At the B3LYP level, Mg4CdHgS6 in No. 1 shows a mean atomic volume of 24.3 Å^3/atom.

According to PET-OMat-S (machine-learned potential), ScHfTaO6 in No. 163 ((0001) in-plane biaxial strain of -1.5%) has a mean atomic volume of 12.2 Å^3/atom.

At the WC level, Sr2NiPt3Si4 in P-4m2 shows a mean atomic volume of 17.8 Å^3/atom.

At the MACE-MPA-0 (machine-learned potential) level, Mg2Pb3S3Se2 in No. 44 (at 4 GPa) shows a mean atomic volume of 23.2 Å^3/atom.

According to MS1, D03 Cu3Al (uniaxially strained by +1% along [111]) has a mean atomic volume of 12.0 Å^3/atom.

According to HSE06, BaPbScTiO6 in No. 216 has a mean atomic volume of 13.2 Å^3/atom.

At the PBEsol level, Ga2B3NSb4 in R3m shows a mean atomic volume of 18.8 Å^3/atom.

At the r2SCAN level, NbMo2Pt2Al4 in C222 (at 4 GPa) shows a mean atomic volume of 15.2 Å^3/atom.

According to WC, chalcopyrite cadmium tin diarsenide ((110) in-plane biaxial strain of +1.5%) has a mean atomic volume of 28.4 Å^3/atom.

At the PBEsol level, Cu6Pd2Sn3Sb in No. 25 shows a mean atomic volume of 17.0 Å^3/atom.

At the PBEsol level, Ba2ScFeO6 in Fm-3m shows a mean atomic volume of 12.5 Å^3/atom.

At the PBEsol level, Ba2EuSb2 in No. 164 shows a mean atomic volume of 39.9 Å^3/atom.

According to vdW-DF2, MnCo15 in No. 221 has a mean atomic volume of 11.9 Å^3/atom.

According to PET-OMAD-S+D3(BJ) (machine-learned potential), C5H14ClN3 in No. 14 (at 4 GPa) has a mean atomic volume of 6.9 Å^3/atom. In experiments on C5H14ClN3 (P21/c) at ambient pressure, the volume is 8.91 Å³/atom (120 K, diffraction).

According to r2SCAN, NaBaVF6 in No. 149 ((0001) in-plane biaxial strain of +0.5%) has a mean atomic volume of 16.4 Å^3/atom.

At the PBEsol level, BaAuSn in No. 47 shows a mean atomic volume of 30.5 Å^3/atom.